Relaxed structures from a DFT study of interstitial Co in InSe (R3m)

They can include metastable forms and reference structures, such as a clean host or a free molecule. Learned potentials proposed many of the starting structures, and made any amorphous part.

A periodic cell (1 Co, 24 In and 24 Se atoms, charge +3), relaxed in DD-RSH-CAM with forces of up to 0.16 eV/Å left:
49
Lattice="-8.0384 2.3205 -8.4174 -2.0096 -8.1217 -8.4174 -10.048 1.1602 8.4174" pbc="T T T"
In -10.051 -5.82 -13.977
Se -10.056 -3.502 -12.747
Se -10.034 -5.813 -9.706
Se -6.028 -5.812 -9.707
Se -12.057 -2.318 -9.687
Se -8.033 -2.316 -9.715
In -16.069 -4.655 -8.465
In -12.045 -4.656 -8.472
In -8.031 -4.636 -8.463
In -19.979 -4.581 -8.367
In -10.04 -1.306 -8.362
In -16.137 -4.66 -5.638
In -12.01 -4.661 -5.645
In -3.987 -4.695 -5.644
In -8.011 -4.643 -5.638
In -18.124 -1.225 -5.642
In -14.07 -1.185 -5.615
In -10.049 -1.21 -5.55
In -6.059 -1.13 -5.639
In -12.095 2.321 -5.554
Se -14.072 -5.887 -4.487
Se -3.949 -2.297 -4.496
Se -10.026 -5.8 -4.366
Se -6.005 -5.783 -4.359
Se -12.078 -2.375 -4.351
Se -16.095 -2.346 -4.384
Se -8.003 -2.347 -4.35
Se -14.113 1.131 -4.355
Se -10.069 1.135 -4.369
Se -6.031 1.136 -4.326
Co -2.011 -1.178 -3.353
Se -14.143 -1.213 -1.372
Se -9.983 -1.2 -1.376
Se -12.046 2.392 -1.376
Se -12.048 -4.653 -1.295
Se -8.024 -4.649 -1.268
Se -6.019 -1.168 -1.275
Se -16.08 2.32 -1.296
Se -2.011 -1.175 -0.963
In -12.065 -0.007 -0.39
In -14.06 -3.498 -0.052
In -10.04 -3.482 -0.051
In -6.027 -3.482 -0.015
In -16.079 0.005 -0.047
In -8.043 -0.007 -0.048
In -4.132 0.06 0.053
In -12.051 -0.016 2.391
In -8.018 0.032 2.777
Se -10.11 -1.153 3.934

A periodic cell (1 Co, 24 In and 24 Se atoms, charge +3, net moment 2 μB), relaxed in DD-RSH-CAM:
49
Lattice="-8.0384 2.3205 -8.4174 -2.0096 -8.1217 -8.4174 -10.048 1.1602 8.4174" pbc="T T T"
In -10.033 -5.803 -13.924
Se -10.044 -3.473 -12.705
Se -10.033 -5.799 -9.717
Se -6.025 -5.832 -9.703
Se -12.044 -2.316 -9.686
Se -8.058 -2.318 -9.701
In -16.066 -4.663 -8.478
In -12.061 -4.666 -8.486
In -8.024 -4.645 -8.461
In -14.057 -1.169 -8.429
In -19.919 -4.548 -8.305
In -10.049 -1.364 -8.293
In -16.161 -4.669 -5.654
In -11.966 -4.652 -5.665
In -3.976 -4.736 -5.652
In -18.134 -1.246 -5.658
In -7.991 -4.623 -5.637
In -14.079 -1.179 -5.62
In -6.076 -1.1 -5.648
In -10.05 -1.24 -5.5
In -12.113 2.336 -5.503
Se -14.053 -5.954 -4.56
Se -3.889 -2.266 -4.577
Se -9.999 -5.793 -4.365
Se -16.101 -2.357 -4.398
Se -10.067 1.131 -4.365
Se -6 -5.753 -4.33
Se -12.112 -2.391 -4.333
Se -7.965 -2.342 -4.322
Se -14.141 1.128 -4.334
Se -6.012 1.134 -4.287
Co -2.008 -1.177 -3.233
Se -14.189 -1.235 -1.405
Se -9.957 -1.223 -1.427
Se -12.058 2.412 -1.424
Se -12.058 -4.671 -1.301
Se -8.028 -4.644 -1.257
Se -6.014 -1.172 -1.265
Se -16.09 2.322 -1.297
Se -2.004 -1.167 -0.808
In -12.072 -0.019 -0.525
In -14.061 -3.503 -0.053
In -10.058 -3.477 -0.064
In -16.091 0.003 -0.051
In -8.056 -0.001 -0.07
In -4.19 0.087 0.12
In -12.049 -0.01 2.229
In -7.995 0.06 2.752
Se -10.162 -1.105 3.856

A periodic cell (1 Co, 24 In and 24 Se atoms, charge +3, net moment 2 μB), relaxed in DD-RSH-CAM:
49
Lattice="-8.0384 2.3205 -8.4174 -2.0096 -8.1217 -8.4174 -10.048 1.1602 8.4174" pbc="T T T"
In -10.033 -5.806 -14.078
Se -10.068 -3.478 -12.848
Se -6.044 -5.855 -9.791
Se -10.076 -5.814 -9.769
Se -8.087 -2.313 -9.789
Se -12.172 -2.247 -9.578
In -8.046 -4.651 -8.579
In -16.055 -4.671 -8.467
In -12.08 -4.689 -8.466
In -10.012 -1.125 -8.459
In -14.077 -1.158 -8.017
In -8.075 -4.679 -5.781
In -3.972 -4.681 -5.804
In -6.021 -1.11 -5.81
In -16.074 -4.644 -5.641
In -12.06 -4.64 -5.638
In -10.077 -1.149 -5.608
In -12.056 2.277 -5.61
In -14.075 -1.165 -5.238
Se -6.015 -5.704 -4.458
Se -7.925 -2.379 -4.465
Se -4.106 -2.384 -4.483
Se -14.067 -5.806 -4.38
Se -10.026 -5.793 -4.422
Se -6.025 1.119 -4.425
Se -10.023 1.162 -4.366
Se -16.167 -2.378 -4.286
Se -11.972 -2.379 -4.271
Se -14.071 1.255 -4.268
Co -5.987 -3.453 -2.815
Se -12.004 -4.653 -1.355
Se -14.062 -1.164 -1.375
Se -16.055 2.369 -1.357
Se -10.066 -1.153 -1.318
Se -1.988 -1.15 -1.298
Se -12.062 2.303 -1.319
Se -7.9 -4.564 -1.188
Se -6.024 -1.287 -1.162
In -14.063 -3.508 -0.184
In -16.09 0.015 -0.19
In -12.021 -6.946 -0.061
In -10.061 -3.448 -0.056
In -12.094 -0.019 -0.064
In -8.091 0.009 -0.051
In -3.969 0.01 -0.034
In -10.045 -3.484 2.769
In -12.017 0.021 2.774
In -8.034 -0.004 2.778
Se -10.046 -1.167 4.029

A periodic cell (1 Co, 24 In and 24 Se atoms, charge -1, net moment 2 μB), relaxed in DD-RSH-CAM with forces of up to 0.16 eV/Å left:
49
Lattice="-8.0384 2.3205 -8.4174 -2.0096 -8.1217 -8.4174 -10.048 1.1602 8.4174" pbc="T T T"
In -10.024 -5.806 -14.028
Se -10.088 -3.445 -12.834
Se -10.023 -5.781 -9.667
Se -6.041 -5.797 -9.651
Se -12.018 -2.284 -9.651
Se -7.98 -2.33 -9.7
In -16.077 -4.666 -8.454
In -12.067 -4.644 -8.461
In -8.022 -4.603 -8.382
In -14.05 -1.152 -8.394
In -9.944 -1.163 -8.41
In -8.034 2.311 -8.399
In -16.078 -4.762 -5.671
In -12.042 -4.675 -5.669
In -6.374 -1.149 -5.659
In -12.01 2.302 -5.653
In -8.073 -4.613 -5.576
In -4.03 -4.543 -5.622
In -14.077 -1.193 -5.599
In -9.987 -1.215 -5.617
Se -10.061 -5.855 -4.372
Se -14.032 -5.833 -4.404
Se -5.995 -5.797 -4.426
Se -16.103 -2.409 -4.446
Se -12.036 -2.359 -4.437
Se -4.076 -2.203 -4.389
Se -10.02 1.133 -4.379
Se -14.028 1.169 -4.413
Se -6.028 1.182 -4.336
Se -8.205 -2.441 -4.127
Se -14.049 -1.301 -1.966
Se -12.061 2.363 -1.354
Se -1.994 -1.164 -1.259
Se -10.103 -1.124 -1.284
Se -16.088 2.371 -1.32
Se -12.059 -4.649 -1.235
Se -8.033 -4.628 -1.219
Se -6.058 -1.147 -1.226
In -12.334 -0.028 -0.257
In -14.068 -3.262 -0.207
In -15.821 -0.028 -0.25
In -10.072 -3.428 -0.018
In -8.114 0.014 -0.003
In -4.01 -0.001 -0.019
Co -14.093 -1.028 1.449
In -10.042 -3.479 2.775
In -11.841 -0.067 2.782
In -8.054 -0.046 2.795
Se -9.902 -1.28 4.196

A periodic cell (24 In and 24 Se atoms), relaxed in DD-RSH-CAM:
48
Lattice="-8.0384 2.3205 -8.4174 -2.0096 -8.1217 -8.4174 -10.048 1.1602 8.4174" pbc="T T T"
In -10.055 -5.794 -14.031
Se -10.041 -3.474 -12.785
Se -10.053 -5.799 -9.696
Se -6.039 -5.802 -9.69
Se -12.058 -2.321 -9.693
Se -8.041 -2.318 -9.683
In -2.022 -8.118 -8.415
In -16.084 -4.644 -8.428
In -12.066 -4.643 -8.442
In -8.046 -4.643 -8.433
In -4.027 -4.646 -8.431
In -10.055 -1.167 -8.424
In -16.079 -4.631 -5.626
In -12.07 -4.636 -5.641
In -8.039 -4.644 -5.632
In -4.02 -4.637 -5.629
In -14.072 -1.16 -5.642
In -10.054 -1.154 -5.622
In -6.033 -1.159 -5.628
Se -14.069 -5.799 -4.374
Se -10.054 -5.795 -4.383
Se -6.027 -5.801 -4.371
Se -16.083 -2.31 -4.376
Se -12.061 -2.321 -4.375
Se -8.041 -2.323 -4.376
Se -4.011 -2.315 -4.377
Se -14.078 1.161 -4.385
Se -10.057 1.167 -4.367
Se -6.027 1.164 -4.371
Se -12.066 -4.646 -1.27
Se -8.049 -4.649 -1.277
Se -14.074 -1.167 -1.272
Se -10.062 -1.161 -1.282
Se -6.028 -1.162 -1.277
Se -2.011 -1.167 -1.262
Se -16.092 2.326 -1.261
Se -12.068 2.325 -1.279
In -10.056 -3.481 -0.024
In -6.036 -3.486 -0.027
In -16.079 0.001 -0.01
In -12.068 0.003 -0.023
In -8.046 -0.004 -0.032
In -4.022 -0.002 -0.016
In -10.053 -3.471 2.777
In -12.056 0.007 2.779
In -8.043 0.01 2.769
In -4.03 0.004 2.785
Se -10.042 -1.154 4.035

A periodic cell (1 Co, 24 In and 24 Se atoms, net moment 1 μB), relaxed in DD-RSH-CAM:
49
Lattice="-8.0384 2.3205 -8.4174 -2.0096 -8.1217 -8.4174 -10.048 1.1602 8.4174" pbc="T T T"
In -10.025 -5.793 -14.032
Se -9.914 -3.576 -12.62
Se -6.124 -5.909 -9.851
Se -10.069 -5.817 -9.705
Se -12.085 -2.317 -9.72
Se -8.068 -2.328 -9.729
In -8.007 -4.664 -8.49
In -4.241 -4.641 -8.525
In -10.077 -1.168 -8.456
In -2.044 -8.085 -8.422
In -16.107 -4.649 -8.428
In -12.041 -4.621 -8.441
In -7.95 -4.647 -5.702
In -14.056 -1.154 -5.655
In -10.055 -1.161 -5.66
In -3.821 -4.741 -5.622
In -16.064 -4.642 -5.63
In -12.01 -4.616 -5.644
In -18.107 -1.184 -5.606
In -6.073 -1.114 -5.642
Se -14.023 -5.783 -4.391
Se -9.99 -5.776 -4.411
Se -5.949 -5.799 -4.431
Se -16.044 -2.316 -4.385
Se -12.047 -2.304 -4.381
Se -8.033 -2.338 -4.429
Se -4.026 -2.321 -4.397
Se -14.034 1.167 -4.395
Se -10.042 1.15 -4.398
Se -6.005 1.168 -4.354
Se -14.03 -1.081 -1.393
Se -12.158 -4.615 -1.266
Se -8.109 -4.645 -1.253
Se -10.047 -1.177 -1.254
Se -6.06 -1.198 -1.305
Se -2.006 -1.17 -1.284
Se -16.115 2.36 -1.284
Se -12.059 2.368 -1.276
In -16.119 0.002 -0.108
In -12.027 0.046 -0.07
In -4.048 -0.04 -0.059
In -10.145 -3.497 0.011
In -6.069 -3.503 -0.034
In -8.029 -0.003 -0.019
Co -14.107 -1.216 1.337
In -3.999 0.003 2.746
In -12.024 0.02 2.815
In -8.004 0.017 2.776
Se -10.021 -1.151 4.028

A periodic cell (1 Co, 24 In and 24 Se atoms, charge +2, net moment 3 μB), relaxed in DD-RSH-CAM:
49
Lattice="-8.0384 2.3205 -8.4174 -2.0096 -8.1217 -8.4174 -10.048 1.1602 8.4174" pbc="T T T"
In -10.123 -5.803 -14.08
Se -10.061 -3.49 -12.814
Se -8.154 -2.379 -9.819
Se -10.032 -5.816 -9.707
Se -6.026 -5.816 -9.715
Se -12.066 -2.294 -9.707
In -16.081 -4.644 -8.478
In -12.035 -4.624 -8.461
In -8.027 -4.646 -8.459
In -10.055 -1.14 -8.458
In -14.062 -1.356 -8.288
In -6.008 -1.15 -6.192
In -7.989 -4.717 -5.653
In -4.055 -4.706 -5.667
In -15.973 -4.62 -5.664
In -11.998 -4.601 -5.653
In -10.085 -1.075 -5.649
In -14.058 -1.208 -5.504
In -12.033 2.338 -5.513
Se -7.893 -2.241 -4.577
Se -4.122 -2.24 -4.564
Se -6.003 1.027 -4.563
Se -14.005 -5.769 -4.368
Se -14.073 1.16 -4.355
Se -6.012 -5.774 -4.293
Se -10.012 -5.731 -4.329
Se -16.113 -2.363 -4.324
Se -11.975 -2.322 -4.327
Se -10.02 1.161 -4.288
Co -6.014 -1.157 -3.231
Se -13.971 -1.204 -1.433
Se -16.069 2.43 -1.431
Se -12.043 -4.631 -1.258
Se -8.02 -4.617 -1.274
Se -10.031 -1.159 -1.276
Se -2.02 -1.142 -1.298
Se -12.043 2.341 -1.29
Se -6.022 -1.151 -0.811
In -16.084 0 -0.522
In -14.07 -3.458 -0.064
In -12.067 0.011 -0.065
In -10.033 -3.471 -0.003
In -8.215 0.107 0.123
In -3.835 0.108 0.118
In -11.997 0.082 2.748
In -10.044 -3.473 2.793
In -8.082 0.037 2.907
Se -10.106 -1.165 4.09
In -10.028 1.152 8.36
